{"compound": "TaSi7C8", "space_group": "R3m", "method": "PET-OMat-S (machine-learned potential)", "remark": "without LO-TO splitting", "highest zone-center phonon frequency [cm-1]": 883}
{"compound": "NaRbNbSe2", "space_group": "P3m1", "method": "PET-OMat-S (machine-learned potential)", "volume [Å³/atom]": 29}
{"compound": "TaMo", "space_group": "Cmmm", "method": "PET-OMAD-S (machine-learned potential)", "lowest optical phonon at the zone centre (negative if imaginary) [cm⁻¹]": 159.8}
{"compound": "VTaH", "space_group": "Cm", "system": "+0.5% biaxial strain parallel to (001)", "method": "GGA-PBEsol", "density of states within about 0.2 eV of the Fermi level [states/eV per atom]": 0.617, "mean Fermi velocity [10⁵ m/s]": 4.503, "energy relative to the unstrained cell [meV/atom]": 0.199, "mean in-plane stress, positive in tension [GPa]": 0.866}
{"compound": "Pb3Se2Te", "space_group": "P-3m1", "system": "-1.5% biaxial strain in the (0001) plane", "method": "GFN1-xTB (tight binding)", "volume [Å³/atom]": 27}
{"compound": "WC-type VN", "space_group": "P-6m2", "system": "uniaxial ε_[1-100] = +3%, ε⊥ = 0", "method": "SevenNet-l3i5 (machine-learned potential)", "remark": "without LO-TO splitting", "highest zone-center phonon frequency [cm-1]": 433}
{"compound": "Ca2ZrRuO6", "space_group": "P4/mmm", "method": "r2SCAN+rVV10", "net magnetic moment [μB/atom]": 0.2}
{"compound": "TiHfPbEuO6", "space_group": "F-43m", "method": "MACE-MPA-0 (machine-learned potential)", "volume [Å³/atom]": 13}
{"compound": "Y2Mg3As4", "space_group": "P-43m", "system": "+1.5% biaxial strain parallel to (001)", "method": "RPBE", "volume [Å³/atom]": 31}
{"compound": "NiCo2Si6", "space_group": "I4/mmm", "system": "under biaxial strain of +1.6% in the (110) plane, other dimensions fixed", "method": "GFN1-xTB (tight binding)", "energy relative to the unstrained cell [meV/atom]": 6.113, "mean in-plane stress, positive in tension [GPa]": 4.062}
{"compound": "Mo3WO12", "system": "atomically thin sheet, under an in-plane biaxial strain of -1%", "method": "GGA-PBE", "remark": "doubtful", "ionization energy [eV]": 8.5}
{"compound": "In3AlSc2N6", "space_group": "P2/m", "method": "r²SCAN", "volume [Å³/atom]": 12}
{"compound": "2H-GaSb", "method": "B3LYP", "calculated band gap [eV]": 1.2, "experimental value": "GaSb (P63mc): band gap 0.84 eV (nanostructure, monochromated valence EELS onset)"}
{"compound": "Zn2PdTi", "space_group": "Fm-3m", "system": "uniaxially strained by +2.4% along [110]", "method": "GGA-PBEsol", "density [g/cm³]": 8.341, "mean distance to the nearest neighbour [Å]": 2.630, "shortest distance from Zn to its first shell of neighbours [Å]": 2.629, "longest distance from Zn to its first shell of neighbours [Å]": 2.656, "mean transverse strain [%]": -0.794}
{"compound": "gahnite (Al2ZnO4)", "system": "-2.4% biaxial strain parallel to (001)", "method": "rigid-ion Morse (force field)", "volume [Å³/atom]": 9, "experimental value": "unstrained Al2ZnO4 (Fd-3m): volume 9.44 Å³/atom (diffraction)"}
{"compound": "CuCl", "space_group": "P42/ncm", "method": "PET-MAD-S 1.6+D3(BJ) (machine-learned potential)", "volume [Å³/atom]": 21, "experimental value": "CuCl (P63mc): volume 21.25 Å³/atom (diffraction)"}